* La12AgAl3 in P4/mmm, neutral La vacancy (site 4 of 5), 32-atom cell: HISS density of electronic states g(E) within roughly 0.4 eV on either side of the Fermi level 0.930 states/eV per atom
* Ta3V4Sn in P4/mmm, tetragonal, neutral vanadium antisite on the Ta site (site 1 of 3), simulation box of 32 atoms: r²SCAN density of electronic states g(E) within roughly 0.4 eV on either side of the Fermi level 1.093 states/eV per atom
* LaCoAl in P21/c, (100) surface, 9.4 Å film: HSE work function Φ 2.60 eV
* GaSnTe in R-3m, rhombohedral, isolated sheet, thickness of 2 layers: vdW-DF-cx work function Φ 4.41 eV
* Sc2PtPdGa4, (010)-cut slab, ≈8-Å-thick layer with the outermost Ga substituted by In, indices in the ordered crystal's lattice basis: HISS calculated band gap 0.00 eV
* MgHgS2 in I-42d, Br substituting for S, 1 in 16: r2SCAN+rVV10 calculated maximum bandgap in the neighbourhood of the Fermi energy 1.654 eV, calculated HOMO-LUMO gap 0.000 eV
* h-YInO3, Mo at the In position (Mo_In), 1 in every 6 substituted: r²SCAN calculated maximum bandgap in the neighbourhood of the Fermi energy 1.529 eV, calculated HOMO-LUMO gap 0.283 eV [measured: undoped YInO3 (P63cm): band gap = 3.8 eV (powder, diffuse reflectance edge)]
* NaZn2GaO4 in I-42m: GGA-PBEsol E_f -1.68 eV per atom
* Ra2CaSeO6 in Fm-3m, cubic: GGA-PBEsol m_e* 0.44 m0
* ordered Mg0.5Zn1.5GaPN4 in P1, triclinic: GGA-PBEsol average high-frequency dielectric constant 5.299, orientationally averaged refractive index in the long-wavelength limit 2.302
* K3AlO3 in C2/m, monoclinic, neutral Al-site vacancy (V_Al), simulation box of 28 atoms: PBEsol+D3 total spin moment m_s of the cell 3 μB, largest atomic spin magnetic moment 0.833 μB
* CoPt5Ni6 in Immm, (001) surface, 16.8 Å film: GGA-PBEsol magnetic moment per atom 0.63 μ_B/atom
* WTaMoRu5 in Cm, monoclinic: GGA-PBEsol K_0 304 GPa
* YGe in C2/c, neutral Ge-on-Y antisite, 32-atom cell: HSE density of electronic states g(E) within roughly 0.4 eV on either side of the Fermi level 0.427 states/eV per atom
* CdZn2Se2Te in P3m1, trigonal, neutral Cd-site vacancy (V_Cd), 24-site supercell, all Δμ = 0 relative to the elemental phases: optB86b-vdW (remark: doubtful: it includes the strain energy of another functional's geometry) formation energy E_f 2.45 eV
* ordered Sn0.5Si1.5GeC in P3m1, trigonal, In at the Si position (In_Si) (next to 3 C and 1 Ge), 1 in every 12 substituted: r²SCAN cell length a 3.625 Å, c 12.16 Å, mean distance between the dopant and its 4 nearest neighbours 2.422 Å, ΔV_atom/V_atom 1.748 %
* Mg4La2PtAg in Amm2, orthorhombic, (110) face, film 3.9 angstroms in thickness: r2SCAN+D3(BJ) γ_surf 1.03 J/m²
* BaAuZnIn in R3m, rhombohedral, Ge at the In position (Ge_In), 1 in every 8 substituted: r²SCAN density of electronic states g(E) within roughly 0.4 eV on either side of the Fermi level 0.600 states/eV per atom
* Sr2Cu3S3O2 in Imm2, orthorhombic: MACE-MPA-0 (machine-learned potential) largest normal-mode wavenumber at the simulation cell's Brillouin-zone center 365.8 cm^-1
* TiCr2 in Fd-3m: GGA-PBEsol density of electronic states g(E) within roughly 0.4 eV on either side of the Fermi level 0.657 states/eV per atom
* hexagonal BaTiO3 in P6_3/mmc, hexagonal: N12-SX calculated maximum bandgap in the neighbourhood of the Fermi energy 3.343 eV, calculated HOMO-LUMO gap 3.343 eV [measured: BaTiO3 (perovskite): band gap = 3.4 eV (thermal gap (electron-hole ionisation enthalpy), extrapolated to 0 K)]
* Zr8Ga4CN3 in P-3m1, neutral Ga-on-Zr antisite (site 3 of 4), 48-atom cell: HSE density of electronic states g(E) within roughly 0.4 eV on either side of the Fermi level 0.285 states/eV per atom
* CaSn4Se6 in Cmm2, orthorhombic, (100) face, film 8.7 angstroms in thickness: HSE density of electronic states g(E) within roughly 0.2 eV on either side of the Fermi level 0.283 states/eV per atom
* orthorhombic perovskite SmRhO3, (100) face, film 5.7 angstroms in thickness: HSE magnetic moment per atom 1.00 μ_B/atom